GGA-PBEsol predicts that GaAuSeTe (space group R3m, no. 160) has a mean atomic volume of 27.1 Å^3/atom.
GGA-PBE gives In3Te2S (space group P-3m1) (+1.5% biaxial strain in the (0001) plane) a mean atomic volume of 28.7 Å^3/atom.
GGA-PBEsol predicts that Zr3CN (space group R-3) (-1.6% uniaxial strain along [0001]) has a mean atomic volume of 14.5 Å^3/atom.
PET-OMAD-S (machine-learned potential) predicts that Ge$_5$C$_7$ (space group P3m1, no. 156) has a mean atomic volume of 11.3 Å^3/atom.
MACE-MPA-0 (machine-learned potential) predicts that Al$_2$NiTa (space group I$\bar{4}$m2, no. 119) (-3% uniaxial strain along [001]) has a mean atomic volume of 14.6 Å^3/atom.
MACE-MPA-0 (machine-learned potential) gives WMo3N4 (space group P-6m2) (+3% biaxial strain in the (0001) plane) a mean atomic volume of 10.4 Å^3/atom.
WC gives PdIn (space group Pm-3m) a mean atomic volume of 17.3 Å^3/atom.
In the lab, MnTe (Fm-3m) at ambient pressure shows a volume of 26.73 Å³/atom (diffraction). GGA-PBEsol gives MnTe (space group P63/mmc) (at 1 GPa) a mean atomic volume of 21.0 Å^3/atom.